Task: estimate the r2SCAN result for TlThF$_5$ in P2$_1$/c.
Answer: V/N 16.5 Å3/atom

Task: estimate the r²SCAN+rVV10 result for Tl$_4$MgCl$_6$ in Im$\bar{3}$m.
Answer: V/N 32.5 Å3/atom

Task: estimate the r²SCAN+rVV10 result for Li$_4$Ba$_3$As$_4$ in Immm.
Answer: V/N 24.0 Å3/atom

Task: estimate the HSE06 result for rhombohedral BaTiO$_3$ in R3m.
Answer: V/N 12.9 Å3/atom
Experiment gives it a volume of 12.83 Å³/atom (diffraction).

Task: estimate the r²SCAN+rVV10 result for La$_3$GaTe$_6$ in Cmc2$_1$.
Answer: V/N 35.8 Å3/atom

Task: estimate the r²SCAN+rVV10 result for Zn$_3$Se$_2$S in Cc.
Answer: V/N 21.4 Å3/atom

Task: estimate the r²SCAN+rVV10 result for grossular (Ca$_3$Al$_2$Si$_3$O$_{12}$).
Answer: V/N 10.3 Å3/atom
Measurements on Ca3Al2Si3O12 (Ia-3d) find a volume of 10.41 Å³/atom (348 K, diffraction).

Q: What does HSE06 give for CaNb$_4$O$_8$ in Cm?
A: The V/N is 12.2 Å3/atom.

Task: estimate the r²SCAN+U result for Dy$_3$CrO$_6$ in R$\bar{3}$.
Answer: V/N 13.4 Å3/atom

Q: What does r2SCAN give for Zr2SbO2 in I4/mmm?
A: The V/N is 15.8 Å3/atom.

Task: estimate the r2SCAN result for Sr3Zn4Al2 in C2/m.
Answer: V/N 25.0 Å3/atom

Task: estimate the r2SCAN result for Ba6Pt2Zn in C2/m.
Answer: V/N 44.9 Å3/atom